Computed values

formula & space group & system & lab value & theory & E$_{form}$ [eV atom⁻¹] \\
\hline
MnRu2Ga3 & C2 & - & - & DFT (r2SCAN) & -0.32 \\
orthorhombic AlCo$_{4}$Y & Cmmm, no. 65 & - & - & DFT (r2SCAN) & -0.23 \\
Li16BaLa7Al7SiO32 & I-4 & - & - & hybrid DFT (HSE06) & -2.83 \\
orthorhombic K$_{2}$SiO$_{3}$ & Cmcm, no. 63 & non-spin-polarized & K2SiO3 (phase not stated): formation enthalpy = -365.9 kcal/mol (298 K) & DFT (r2SCAN) & -2.52 \\
MgNiIn2 & Cmcm & - & - & DFT (r2SCAN) & -0.18 \\
hexagonal Nb$_{3}$HfS$_{6}$ & P6$_{3}$22, no. 182 & - & - & DFT (r2SCAN) & -1.43 \\
tetragonal SnCu$_{2}$Hf$_{3}$ & P4/nmm, no. 129 & - & - & DFT (r2SCAN) & -0.12 \\
In11Ga12Ge2P23 & Pm & - & - & r²SCANh & -0.40 \\
triclinic Ga$_{3}$FeZn$_{8}$O$_{9}$N$_{3}$ & P1, no. 1 & - & - & DFT (r2SCAN) & -1.33 \\
orthorhombic PtNiTi$_{2}$ & Pmmn, no. 59 & - & - & DFT (r2SCAN) & -0.69 \\
Zn3BeSe4 & I-42m & - & - & r²SCAN+rVV10 & -0.85 \\
hexagonal Nb$_{2}$PS$_{2}$ & P6$_{3}$/mmc, no. 194 & - & - & r²SCAN+rVV10 & -1.18 \\
orthorhombic PtIrCsSiAs & Imm2, no. 44 & - & - & DFT (r2SCAN) & -0.56 \\
cubic Co$_{3}$O$_{4}$ & Fd$\bar{3}$m, no. 227 & - & formation enthalpy = -892 kJ/mol (298 K, thermochemical tables) & DFT (r2SCAN) & -1.36 \\
rhombohedral LaSCl & R$\bar{3}$m, no. 166 & - & - & r²SCAN+rVV10 & -2.60 \\
PaPdGa4Ge & P4/mmm & - & - & DFT (r2SCAN) & -0.46 \\